orthorhombic Ca₃Ga₄O₉ (Cmm2) | r2SCAN0 | high-frequency dielectric constant 3.01 | wavenumber of the lowest optical phonon at the Γ point 61 cm-1 | ω_max(Γ) with LO–TO splitting 827 cm-1
trigonal BaTa₂O₆ (P3̄1m) | r2SCANh | high-frequency dielectric constant 3.56 | wavenumber of the lowest optical phonon at the Γ point 26 cm-1 | ω_max(Γ) with LO–TO splitting 787 cm-1
chalcopyrite MgSiP2 (I-42d) | r2SCANh | high-frequency dielectric constant 7.31 | wavenumber of the lowest optical phonon at the Γ point 135 cm-1 | ω_max(Γ) with LO–TO splitting 531 cm-1 [observed: electronic permittivity = 7.622 (single crystal, along c, ellipsometry)]
monoclinic SbAsTe₃ (C2/m) | DFT (r2SCAN) | high-frequency dielectric constant 33.79